CsTaF6 [R3], no spin | DFT-r2SCAN | V/N: 19 A^3/atom
lithium hexafluoromanganate(IV) (Li2MnF6) [P321] | r2SCAN+U | V/N: 10 A^3/atom [measured: Li2MnF6 (P-3m1): volume 10.44 Å³/atom (diffraction)]